DFT results

We ran PBE+D3(BJ) on CeO₂ (P4₂/mnm, no. 136) and found that its cell volume per atom is 15.9 Å3/atom. Measurements on CeO2 (Fm-3m) find a volume of 13.20 Å³/atom (diffraction).
We ran optB88-vdW on MoReS₃Se (Pmm2, no. 25) (remark: doubtful: it includes the strain energy of another functional's geometry) and found that its formation enthalpy is -0.70 eV/atom.
We ran CHGNet 0.3.0 (machine-learned potential) on Hf₃TiN₄ (Pm-3m, no. 221) and found that its cell volume per atom is 11.2 Å3/atom.
When TiNb₂CN₂ (I4mm, no. 107) is calculated with DFT (PBE), the average DOS within approximately ±0.2 eV of the Fermi level is 0.413 states/eV per atom, the isotropically averaged Drude plasma energy is 7.026 eV, the intraband plasma frequency ω_p (E ∥ ab) is 8.274 eV, the Drude plasma energy ħω_p along the c axis is 3.341 eV, the (ρλ)_avg over directions is 7.345 10⁻¹⁶ Ω m² and the resistivity–mean free path product in the basal plane is 5.461 10⁻¹⁶ Ω m².
We ran HSE06@PBE on a 2D sheet of MoO₃ and found that its ionization potential is 9.58 eV.
We ran HSE06@PBE on Ga₃P₂As (P3m1, no. 156) and found that its theoretical lowest direct band-gap energy E_dir is 2.067 eV.
We ran DFT (r2SCAN) on TaTiCrC (P-3m1, no. 164) (at the lattice parameters of TaVCrC) and found that its average DOS within approximately ±0.2 eV of the Fermi level is 0.753 states/eV per atom.
We ran MACE-MPA-0 (machine-learned potential) on La₅AlO₉ (R3, no. 146) and found that its bulk modulus B_0 is 103 GPa.